Simulation summary

* CdAlCl5 (#71): HSE06 ρ 3.007 g cm⁻³, average nearest-neighbour interatomic distance 2.341 Å, lattice parameter a 4.612 Å, b 7.850 Å, lattice constant c 9.658 Å, avg. 1NN shell distance (Cl site) 2.314 Å
* Cr2GaN (R3m), spins ferromagnetic: vdW-DF-C09 magnetization M 0.10 μ_B/atom
* CaH4O2Br2 (#12): DD-RSH-CAM calculated minimum vertical band gap 8.359 eV
* HfZr2N (#36): LDA DOS near EF (about ±0.2 eV) 0.682 states/eV per atom
* Sc2Cu11AuIn2 (#139): PET-OMat-S (machine-learned potential) lowest zone-centre optic mode frequency (negative when imaginary) 58.24 cm-1
* 4H-silver, -1% uniaxial strain along [0001]: mBEEF DOS near EF (about ±0.2 eV) 0.267 states/eV per atom, mean Fermi speed 14.25 10⁵ m/s
* LiGaSnSe4 (#82): evGW0@PBEsol calculated band gap Eg 2.73 eV
* Pd7Al3 (#12), -2.4% biaxial strain in the (010) plane: SevenNet-l3i5 (machine-learned potential) energy relative to the unstrained structure 9.291 meV atom⁻¹, avg. in-plane stress (+ = tension) -4.475 GPa
* NaAgTa2N4 (#1), at 2 GPa: r²SCAN lattice parameter a 5.790 Å, b 5.800 Å, lattice constant c 11.47 Å, ρ 7.662 g cm⁻³, average nearest-neighbour interatomic distance 2.043 Å, shortest Na nearest-neighbour distance 2.358 Å
* Rb3TeO3F3 (#146), on the lattice of Cs3TeO3F3: SevenNet-l3i5 (machine-learned potential) G_VRH 8.50 GPa, modulus of elasticity (Hill average) 21.23 GPa, elastic constant C11 27.86 GPa, elastic constant C12 9.88 GPa, elastic constant C13 9.01 GPa, elastic constant C33 18.43 GPa
* CH4N2Se (#113), +2% biaxial strain in the (001) plane: HSE06+D3 electron effective mass m* 1.87 m0
* BaCa3Se4 (#123): PBEsol cell volume per atom 28.3 Å3/atom
* SrZrSb2 (#166): HSE06 (remark: doubtful: it includes the strain energy of another functional's geometry) E_f -0.96 eV/atom
* Co2In3 (#164): GAM cell volume per atom 18.8 Å3/atom
* LaCoGe (#129), -1.5% biaxial strain in the (001) plane: rVV10 magnetization M 0.12 μ_B/atom
* Ba3SrGe2O8 (#38), +3% shear strain between [100] and [010]: HSE06 average nearest-neighbour interatomic distance 2.126 Å, shortest O nearest-neighbour distance 1.856 Å, longest center-to-vertex distance in the O coordination polyhedron 2.007 Å
* Au6ZnGa (Pmmm): r²SCAN (remark: doubtful) R(589 nm) 78.87 %, extinction coefficient κ (λ = 589 nm) 4.022
* C12H30I4N2 (#12), at 1.5 GPa: HISS+SOC calculated band gap Eg 3.00 eV
* LiAg2VS3Se (#8): PBEsol (remark: doubtful) εs 5.8
* Cs2LiCrH6 (P-3m1), spins alternating (10-11) planes: ωB97X calculated band gap Eg 9.53 eV
* MnFe5Pd2 (#47), +2% biaxial strain in the (001) plane, other dimensions held: PBEsol calculated band gap Eg 0.00 eV
* hcp copper: r²SCAN cell volume per atom 11.6 Å3/atom; vs observed: Cu (Fm-3m): volume = 11.49 Å³/atom (180 K, diffraction)
* Rb3FeO4 (#139), on the lattice of K3FeO4: HSE06 avg. 1NN shell distance (Rb site) 2.856 Å
* Ba2CaTe3 (P-3m1): vdW-DF-cx cell volume per atom 38.6 Å3/atom
* TaAg2Al5 (#139): EAM (force field) cell volume per atom 16.9 Å3/atom
* Cu3AgO4 (#47): PBEsol cell volume per atom 11.5 Å3/atom
* MgHgPt3Si (#160): PET-OMAD-S (machine-learned potential) compression modulus 169 GPa
* Rh3Ni3Ru2Al8 (#123): HISS calculated band gap Eg 0.00 eV
* ilmenite-type magnesium metagermanate: HSE06@PBE calculated minimum vertical band gap 6.046 eV; vs observed: MgGeO3 (Pbca): optical gap = 5.68 eV (polycrystal, 295 K, diffuse reflectance)
* In4AlP4As (#160), -1% biaxial strain in the (11-20) plane: r²SCAN direction-averaged hole mass mh (harmonic mean) 0.213 m0, energy relative to the unstrained structure 2.226 meV atom⁻¹, avg. in-plane stress (+ = tension) -1.415 GPa
* Sr2CuPAs (Cmc21): r²SCAN Debye temperature ΘD from the average sound velocity 261.0 K
* Sr2AuAsO6 (#12): LDA calculated minimum vertical band gap 1.511 eV